Within DFT-PBEsol, hexagonal Lu3CuSiSe7 in P6_3 (with the lattice vectors of La3CuSiSe7) is found to have a mean distance to the nearest neighbour of 2.470 Å and a mean distance from the Lu site to its 9 nearest neighbours of 3.119 Å.
Within DFT-PBEsol, tetragonal Ba2AlO3Br in P4/nmm is found to have an elastic constant C13 of 19.86 GPa, an elastic constant C33 of 26.07 GPa, an elastic constant C44 of 20.08 GPa, a Poisson's ratio (Hill average) of 0.208, a longitudinal speed of sound in a polycrystal of 3.686 km/s and a transverse speed of sound in a polycrystal of 2.238 km/s.
monoclinic HfNbSi4C6 in Cm was studied in MACE-MPA-0 (machine-learned potential), where its volume equals 12 Å³/atom.
Within DFT-PBEsol, cubic Zr4Mo7Ge6 in Im-3m is found to have a density of 8.543 g/cm³, a mean distance to the nearest neighbour of 2.664 Å, a lattice constant a of 8.303 Å and a mean distance from the Mo site to its first shell of neighbours of 2.610 Å.
Within mBEEF, MgAu2SiSe4 in I-42m is found to have an electron effective mass of 0.06 m_e.
Within DFT-PBEsol, tetragonal Ti5C4 in I4/m is found to have a volume of 11 Å³/atom.
tetragonal CaAgBi2 in P4/nmm was studied in vdW-DF-cx, where its volume equals 26 Å³/atom.
rhombohedral CdCN2 in R-3m was studied in vdW-DF-cx, where its volume equals 13 Å³/atom. Experiment gives it a volume of 13.10 Å³/atom (diffraction).
Within MACE-MPA-0 (machine-learned potential), tetragonal Np2Pt2Sn in P4/mbm is found to have a shear modulus (Hill average) of 31.42 GPa, a Young's modulus (Hill average) of 85.95 GPa, an elastic constant C11 of 141.6 GPa, an elastic constant C12 of 86.62 GPa, an elastic constant C13 of 95.38 GPa and an elastic constant C33 of 138.1 GPa.
Within r2SCAN+D3(BJ), triclinic C12H12N2Te2 in P-1 (6 GPa) is found to have a lowest optical phonon at the zone centre (negative if imaginary) of 61.60 cm⁻¹.
hexagonal TaB2 was studied in WC, where its density of states within about 0.2 eV of the Fermi level equals 0.325 states/eV per atom and its mean Fermi velocity equals 8.912 10⁵ m/s.
Within DFT-r2SCAN, CdNiOS in P4/nmm is found to have a density of states within about 0.2 eV of the Fermi level of 0.510 states/eV per atom.
Within r2SCAN+SOC, cubic MoMnAs in P-43m (uniaxial strain ε = +1.5% along [110]) is found to have a density of states within about 0.4 eV of the Fermi level of 0.403 states/eV per atom.
Within DFT-r2SCAN, a 2D sheet of CdBr2 (with the lattice vectors of CdCl2) is found to have a mean distance to the nearest neighbour of 2.768 Å, a height between the outermost atoms of 3.287 Å and a mean distance from the Br site to its 3 nearest neighbours of 2.768 Å.
Within DFT-r2SCAN, rhombohedral Ba2SrRu3O9 in R-3m is found to have a volume of 13 Å³/atom.
tetragonal GeSn2Zn3O6 in P4mm (1 GPa) was studied in rev-vdW-DF2, where its volume equals 15 Å³/atom.